{"formula": "V₆Ga₂C", "sg": "#139", "xc": "PET-MAD-S 1.6 (machine-learned potential)", "V/N [Å³/atom]": 12.8}
{"formula": "Y₁₆Ni₄Zn₃Al", "sg": "#160", "xc": "DFT (PBE)", "net magnetization [Bohr magnetons per atom]": 0.00}
{"formula": "HfTiAsSb", "sg": "#156", "case": "P3m1 order with 38% unlike pairs", "xc": "HSE12", "density of states within about 0.4 eV of the Fermi energy [states/eV per atom]": 0.310}
{"formula": "CsCl-type FeAl", "case": "-2% uniaxial strain along [110]", "xc": "HISS", "computed Eg [eV]": 0.00, "experimental value": "unstrained FeAl (Pm-3m): band gap = 0 eV (metallic, no gap)"}
{"formula": "NiWO₄", "sg": "#13", "case": "-2% biaxial strain in the (010) plane", "xc": "DFT (r2SCAN)", "highest spin magnetic moment among all atomic sites [μ_B]": 1.655, "median energy of optical transitions [eV]": 5.835, "strain energy per atom [meV atom⁻¹]": 8.508, "mean in-plane stress σ∥ (positive = tensile) [GPa]": -6.261, "experimental value": "unstrained NiWO4 (P2/c): ordered moment = 2.25 μB (single crystal, for Ni, single-crystal neutron diffraction)"}
{"formula": "Sr₂Au₃AlPb₄", "sg": "#115", "xc": "DFT (r2SCAN)", "V/N [Å³/atom]": 27.1}
{"formula": "In₂CrO₆", "sg": "#121", "xc": "DFT (PBEsol)", "heat of formation [eV per atom]": -1.64}
{"formula": "MgCdHgS3", "sg": "C2221", "xc": "DFT (PBEsol)", "hole effective mass mh* harmonically averaged over directions [m₀]": 0.352, "total-energy difference E − E(ordered Imm2) [meV atom⁻¹]": 0.382}
{"formula": "CaMn₂O₅", "sg": "#59", "case": "+2% uniaxial strain along [001]", "xc": "DFT (r2SCAN)", "net magnetization [Bohr magnetons per atom]": 0.00}
{"formula": "C₂INO", "sg": "#2", "xc": "GW (G0W0@r²SCAN)", "computed Eg [eV]": 4.67}
{"formula": "Cs₂RbCoO₆", "sg": "#225", "xc": "DFT (r2SCAN)", "net magnetization [Bohr magnetons per atom]": 0.60}
{"formula": "O3-NaScO₂", "xc": "DSH", "computed lowest direct bandgap [eV]": 7.982}
{"formula": "Au₂InGa₂", "sg": "#194", "case": "+2% uniaxial strain along [0001]", "xc": "CHGNet 0.3.0 (machine-learned potential)", "V/N [Å³/atom]": 21.1}
{"formula": "Pd₈Sn₂Bi", "sg": "#12", "case": "-0.8% uniaxial strain along [100]", "xc": "PET-OMAD-S (machine-learned potential)", "strain energy per atom [meV atom⁻¹]": 0.276, "σ (uniaxial, tension positive) [GPa]": -0.665}
{"formula": "Nb2PtAl3", "sg": "R-3m", "xc": "PBEsol+SOC", "heat of formation [eV per atom]": -0.65}
{"formula": "BaCa3O4", "sg": "Cmmm", "xc": "hybrid DFT (HSE06)", "largest O–ligand distance in the first coordination shell [Å]": 2.612}
{"formula": "Cs₃ScF₆", "sg": "#225", "xc": "WC", "heat of formation [eV per atom]": -3.28}
{"formula": "CoTeBr", "sg": "#11", "case": "on the lattice of CoTeI", "xc": "rev-vdW-DF2", "K0 [GPa]": 16}
{"formula": "KV2S2O", "sg": "P4/mmm", "case": "-0.8% biaxial strain in the (001) plane", "xc": "DFT (PBEsol)", "V/N [Å³/atom]": 17.0}
{"formula": "MgLa₃N", "sg": "#47", "case": "-3% biaxial strain in the (010) plane", "xc": "PET-OMat-S (machine-learned potential)", "V/N [Å³/atom]": 26.7}
{"formula": "VCrMnGe", "sg": "#216", "case": "-3.6% uniaxial strain along [110]", "xc": "DFT (PBEsol)", "remark": "doubtful", "V/N [Å³/atom]": 11.8}
{"formula": "Ga4Al3Sb4As3", "sg": "Imm2", "xc": "DFT (r2SCAN)", "remark": "doubtful", "electron effective mass [m₀]": 0.08}
{"formula": "Hf₄VMoN₄", "sg": "#8", "xc": "v2-sregTM", "density of states within about 0.2 eV of the Fermi energy [states/eV per atom]": 0.407}
{"formula": "In₄N₂AsSb", "sg": "#115", "case": "+1.5% uniaxial strain along [100]", "xc": "GAM", "density of states within about 0.2 eV of the Fermi energy [states/eV per atom]": 0.246}